formula & space group & case & theory & remark & result & measured \\
\hline
NbSi$_{4}$GeC$_{4}$ & Cm, no. 8 & - & GFN1-xTB (tight binding) & - & electronic density of states near the Fermi level (within about 0.2 eV) 0.582 states/eV per atom & - \\
β-AuSe & - & +1% uniaxial strain along [001] & rev-vdW-DF2 & - & electronic density of states near the Fermi level (within about 0.2 eV) 0.089 states/eV per atom & - \\
TiRu2NiAl2 & Cmmm & - & DFT-PBEsol & - & electronic density of states near the Fermi level (within about 0.2 eV) 0.225 states/eV per atom; G$_{Hill}$ 115.0 GPa; modulus of elasticity (Hill average) 291.7 GPa; Poisson's ratio (Voigt–Reuss–Hill average) 0.269; longitudinal sound velocity v$_{l}$ (polycrystalline) 6.874 km s⁻¹; aggregate shear-wave velocity V$_{S}$ 3.867 km s⁻¹ & - \\
TiCoSi & P-62m & +1.2% uniaxial strain along [11-20] & rSCAN & - & electronic density of states near the Fermi level (within about 0.2 eV) 0.685 states/eV per atom & - \\
lanthanum gold arsenide LaAuAs & P6$_{3}$/mmc, no. 194 & - & WC & - & electronic density of states near the Fermi level (within about 0.2 eV) 0.860 states/eV per atom & - \\
strontium palladium antimonide SrPdSb & P-6m2, no. 187 & - & DFT-PBEsol & - & electronic density of states near the Fermi level (within about 0.2 eV) 0.510 states/eV per atom; average band velocity magnitude at E$_{F}$ 5.864 10⁵ m/s; unscreened plasma energy averaged over polarisation directions 4.637 eV; free-carrier plasma energy in the ab plane 5.158 eV; intraband plasma frequency ω$_{p}$ (E ∥ c) 3.360 eV; direction-averaged resistivity scaling figure of merit (ρ$_{0λ}$) 15.70 10⁻¹⁶ Ω m² & - \\
Sr-Al compound SrAl & I4/mmm, no. 139 & - & DFT-HSE06 & - & electronic density of states near the Fermi level (within about 0.2 eV) 0.578 states/eV per atom & - \\
Nb-Co-Al compound NbCo$_{4}$Al$_{5}$ & P4/mmm, no. 123 & - & SCAN & - & electronic density of states near the Fermi level (within about 0.2 eV) 0.473 states/eV per atom & - \\
Nb2GaP & R-3m & - & DFT (LDA) & - & electronic density of states near the Fermi level (within about 0.2 eV) 0.599 states/eV per atom; average band velocity magnitude at E$_{F}$ 4.101 10⁵ m/s & - \\
calcium palladium gallium germanide CaPdGaGe & R3m, no. 160 & - & DFT-PBEsol & - & electronic density of states near the Fermi level (within about 0.2 eV) 0.439 states/eV per atom; average band velocity magnitude at E$_{F}$ 5.911 10⁵ m/s; G$_{Hill}$ 27.13 GPa; modulus of elasticity (Hill average) 72.09 GPa; elastic stiffness c11 130.1 GPa; elastic stiffness c12 76.74 GPa & - \\
Pd3In & Pm-3m & - & DFT-r2SCAN & - & electronic density of states near the Fermi level (within about 0.2 eV) 0.731 states/eV per atom; average band velocity magnitude at E$_{F}$ 3.844 10⁵ m/s & - \\
yttrium rhodium carbide YRhC$_{2}$ & Amm2, no. 38 & +2% uniaxial strain along [010], other dimensions held & r2SCAN+D3(BJ)-ATM+SOC & - & electronic density of states near the Fermi level (within about 0.2 eV) 0.177 states/eV per atom; elastic strain energy 5.821 meV/atom; uniaxial tensile stress (negative in compression) 6.918 GPa & - \\
Ru-Al-Ni compound Ru$_{3}$AlNi$_{2}$ & P3m1, no. 156 & - & WC & - & electronic density of states near the Fermi level (within about 0.2 eV) 0.824 states/eV per atom & - \\
rock-salt InN & - & -3% uniaxial strain along [110] & MS-B86bl & - & electronic density of states near the Fermi level (within about 0.2 eV) 0.016 states/eV per atom; elastic strain energy 12.28 meV/atom; uniaxial tensile stress (negative in compression) -9.033 GPa & - \\
Ni-Pd-In compound NiPd$_{2}$In$_{3}$ & P-3m1, no. 164 & on the lattice of Pd2PtIn3 & DFT-PBEsol & - & electronic density of states near the Fermi level (within about 0.2 eV) 0.425 states/eV per atom & - \\
bcc Ta & - & +2.4% uniaxial strain along [111], other dimensions held & MS-PBEl & - & electronic density of states near the Fermi level (within about 0.2 eV) 1.372 states/eV per atom; average band velocity magnitude at E$_{F}$ 5.883 10⁵ m/s; unscreened plasma energy averaged over polarisation directions 8.920 eV; free-carrier plasma energy in the ab plane 8.919 eV; intraband plasma frequency ω$_{p}$ (E ∥ c) 8.921 eV; direction-averaged resistivity scaling figure of merit (ρ$_{0λ}$) 4.203 10⁻¹⁶ Ω m² & unstrained Ta (Im-3m): plasma energy = 7.2 eV (295 K, Drude fit), plasma energy = 6.2 eV \\
Ti-Cu compound TiCu$_{3}$ & Fm-3m, no. 225 & - & DFT-r2SCAN & - & electronic density of states near the Fermi level (within about 0.2 eV) 0.700 states/eV per atom; average band velocity magnitude at E$_{F}$ 3.513 10⁵ m/s & - \\
scandium sulfide Sc$_{2}$S & P4/nmm, no. 129 & - & AM05 & - & electronic density of states near the Fermi level (within about 0.2 eV) 0.832 states/eV per atom & - \\
Cr-Al compound CrAl & Pm-3m, no. 221 & - & DFT-r2SCAN & not the ground state & electronic density of states near the Fermi level (within about 0.2 eV) 0.330 states/eV per atom; average band velocity magnitude at E$_{F}$ 4.334 10⁵ m/s; spin polarisation near the Fermi level -55.85 %; max. atomic spin moment m$_{s}$ 2.792 μB & - \\
TiVAlN & P-6m2 & - & MS2 & - & electronic density of states near the Fermi level (within about 0.2 eV) 0.629 states/eV per atom & - \\
Bi$_{2}$O$_{2}$Te & I4/mmm, no. 139 & +2% uniaxial strain along [001] & TM & - & electronic density of states near the Fermi level (within about 0.2 eV) 0.051 states/eV per atom; elastic strain energy 1.747 meV/atom; uniaxial tensile stress (negative in compression) 1.583 GPa & - \\
NbTiCN & P-6m2 & - & LAK & - & electronic density of states near the Fermi level (within about 0.2 eV) 0.443 states/eV per atom & - \\
AuSbSe$_{2}$ & R-3m, no. 166 & - & DFT-r2SCAN & - & electronic density of states near the Fermi level (within about 0.2 eV) 0.296 states/eV per atom; average band velocity magnitude at E$_{F}$ 8.026 10⁵ m/s & - \\
HfTiS2Se2 & C2/m & - & optB88-vdW & - & electronic density of states near the Fermi level (within about 0.2 eV) 0.098 states/eV per atom & - \\